{"compound": "NF3 (111)", "space_group": "P213, no. 198", "method": "r2SCAN+rVV10", "surface energy [J/m2]": 0.07}
{"compound": "2H-MoS2", "space_group": "P63/mmc, no. 194", "method": "r2SCAN+D4", "volume [Å³/atom]": 18.2, "measured": "volume = 17.86 Å³/atom (diffraction)"}
{"compound": "B1 MgTe", "system": "temperature: 300", "method": "r2SCAN+rVV10", "lattice thermal conductivity in its best direction at 300 K by the Boltzmann equation in r2SCAN [W/(m K)]": 5.09, "mean lattice thermal conductivity with one isotope of each element at 300 K by the Boltzmann equation in r2SCAN [W/(m K)]": 5.17, "share of the heat-carrying phonons' scattering that is by four-phonon collisions at 300 K by the Boltzmann equation in r2SCAN [%]": 23.0, "free path beyond which half of the heat is carried at 300 K by the Boltzmann equation in r2SCAN [nm]": 43.5, "lattice thermal conductivity along a at 300 K by the Boltzmann equation in r2SCAN [W/(m K)]": 5.09, "lattice thermal conductivity along b at 300 K by the Boltzmann equation in r2SCAN [W/(m K)]": 5.09}
{"compound": "Ti2Ni2Sn (101)", "space_group": "P42/mnm, no. 136", "system": "alternative termination, non-spin-polarized", "method": "r2SCAN", "work function [eV]": 4.25}
{"compound": "PtIr2O6", "space_group": "P42/mnm, no. 136", "method": "PBEsol", "shear modulus [GPa]": 85, "Young's modulus [GPa]": 232}
{"compound": "Zr4O5N2", "space_group": "C2/c", "method": "r2SCAN", "net magnetic moment [μB/atom]": 0.00}
{"compound": "Rh2H3", "space_group": "R-3c, no. 167", "method": "r2SCAN", "volume [Å³/atom]": 7.4}
{"compound": "MgSnN2", "space_group": "Pmc21", "method": "HSE06", "calculated band gap [eV]": 2.17, "measured": "MgSnN2 (alloy, Fm-3m): band gap = 2.3 eV"}
{"compound": "RhB", "space_group": "F-43m", "method": "HSE06+D3", "net magnetic moment [μB/atom]": 0.00}
{"compound": "ZnSc8Ti9N18", "space_group": "P4/mmm, no. 123", "method": "r2SCAN", "width of the clear window above the lowest plasmon [eV]": 0.02, "width of the hyperbolic range of photon energy [eV]": 0.00, "chroma C*": 7, "lightness L*": 51, "redness a*": -2, "yellowness b*": -7}
{"compound": "Ca2Ni9Ga8", "space_group": "R-3m, no. 166", "method": "r2SCAN", "phonon-limited resistivity at 300 K [μΩ cm]": 17.2}
{"compound": "Be2GaF7", "space_group": "R-3, no. 148", "method": "r2SCAN", "bulk modulus [GPa]": 30}
{"compound": "LiCuAsP3", "space_group": "P-1, no. 2", "system": "temperature: 600, bands: hse06, carriers: holes, doping: 19", "method": "strained cells' levels (r2SCAN, without spin-orbit coupling)", "holes' deformation potential [eV]": 1.4}
{"compound": "Mg2CdCl6", "space_group": "P-31m, no. 162", "system": "temperature: 300", "method": "r2SCAN+rVV10", "lattice thermal conductivity in its best direction at 300 K by the Boltzmann equation in r2SCAN [W/(m K)]": 3.40, "mean lattice thermal conductivity with one isotope of each element at 300 K by the Boltzmann equation in r2SCAN [W/(m K)]": 2.57, "share of the heat-carrying phonons' scattering that is by four-phonon collisions at 300 K by the Boltzmann equation in r2SCAN [%]": 7.2, "free path beyond which half of the heat is carried at 300 K by the Boltzmann equation in r2SCAN [nm]": 24.8, "lattice thermal conductivity along a at 300 K by the Boltzmann equation in r2SCAN [W/(m K)]": 3.40, "lattice thermal conductivity along b at 300 K by the Boltzmann equation in r2SCAN [W/(m K)]": 3.40}
{"compound": "TlPbZrTaO6", "space_group": "Ama2, no. 40", "method": "HSE06", "calculated band gap [eV]": 3.04}
{"compound": "Cs4Ta2S11 (110)", "space_group": "Pca21, no. 29", "method": "r2SCAN+rVV10", "surface energy [J/m2]": 0.29}
{"compound": "Be2AlNbO6", "space_group": "R-3, no. 148", "method": "r2SCAN", "density [g/cm³]": 4.35, "energy above competing phases [meV/atom]": 136, "cohesive energy [eV/atom]": 6.38}
{"compound": "delafossite CuGaO2", "space_group": "R-3m", "system": "temperature: 300, mass of: Ga, mass: 27.0", "method": "Boltzmann equation in r2SCAN+U, with Ga's mass set to 27", "mean lattice thermal conductivity at 300 K by the Boltzmann equation in r2SCAN+U, with one element's mass changed [W/(m K)]": 36.12, "lattice thermal conductivity in its best direction at 300 K by the Boltzmann equation in r2SCAN+U, with one element's mass changed [W/(m K)]": 45.41, "lattice thermal conductivity in its worst direction at 300 K by the Boltzmann equation in r2SCAN+U, with one element's mass changed [W/(m K)]": 31.47, "ratio of the best direction's lattice thermal conductivity to the worst's at 300 K by the Boltzmann equation in r2SCAN+U, with one element's mass changed": 1.44, "mean lattice thermal conductivity with one isotope of each element at 300 K by the Boltzmann equation in r2SCAN+U, with one element's mass changed [W/(m K)]": 36.73, "mean width of the phonons, as a share of their frequency, at 300 K by the Boltzmann equation in r2SCAN+U, with one element's mass changed [%]": 1.85}
{"compound": "Re3H (0001)", "space_group": "P-31m, no. 162", "method": "r2SCAN", "surface energy [J/m2]": 2.18}
{"compound": "La2O", "space_group": "P4/mmm, no. 123", "method": "r2SCAN", "formation energy [eV/atom]": -2.01}
{"compound": "K2TlP7", "space_group": "Cc", "method": "evGW0", "calculated band gap [eV]": 2.71}
{"compound": "Sr3AgHBrF3 (017)", "space_group": "Imm2, no. 44", "method": "r2SCAN", "remark": "may be polar", "surface energy [J/m2]": 0.42}
{"compound": "Sr2SnO4", "space_group": "Cmce, no. 64", "method": "r2SCAN", "formation energy [eV/atom]": -2.64}
{"compound": "Ru2TiSn", "space_group": "I4/mmm, no. 139", "method": "r2SCAN+rVV10", "lattice thermal conductivity along a at 300 K by the Boltzmann equation in r2SCAN [W/(m K)]": 18.19, "lattice thermal conductivity along b at 300 K by the Boltzmann equation in r2SCAN [W/(m K)]": 18.19, "lattice thermal conductivity along c at 300 K by the Boltzmann equation in r2SCAN [W/(m K)]": 16.61, "free path beyond which half of the heat is carried at 300 K by the Boltzmann equation in r2SCAN [nm]": 34.6, "mean lattice thermal conductivity with one isotope of each element at 300 K by the Boltzmann equation in r2SCAN [W/(m K)]": 20.84, "share of the heat-carrying phonons' scattering that is by four-phonon collisions at 300 K by the Boltzmann equation in r2SCAN [%]": 3.9}
{"compound": "ScC6As", "space_group": "P63mc, no. 186", "method": "r2SCAN", "calculated band gap [eV]": 2.47}
{"compound": "Li3ScTi4Co2Ni3Ge5", "space_group": "C2, no. 5", "method": "r2SCAN+rVV10", "net magnetic moment [μB/atom]": 0.00}
{"compound": "Cs2HfMo3O12", "space_group": "R32, no. 155", "method": "r2SCAN+U", "density [g/cm³]": 5.32}
{"compound": "Ni9In7Ga2", "space_group": "P6/mmm, no. 191", "system": "pair: Ga In", "method": "a learned potential", "cost of the cheapest exchange of two atoms by a learned potential, in cells that it relaxed and DFT didn't [eV]": -0.09, "height of the lowest other order in the smallest cells, or in any if it lies clearly below the crystal, by a learned potential, in cells that it relaxed and DFT didn't [meV per atom]": -25}
{"compound": "TiSnF6", "space_group": "Cc", "method": "r2SCAN", "volume [Å³/atom]": 14.8}
{"compound": "MgV3O7", "space_group": "Cm", "method": "r2SCAN+U", "volume [Å³/atom]": 12.0}
{"compound": "SrSnO2", "space_group": "Pc, no. 7", "method": "r2SCAN", "formation energy [eV/atom]": -2.19}
{"compound": "Hf2Si3 (116)", "space_group": "I-4m2, no. 119", "method": "r2SCAN+rVV10", "work function [eV]": 4.09}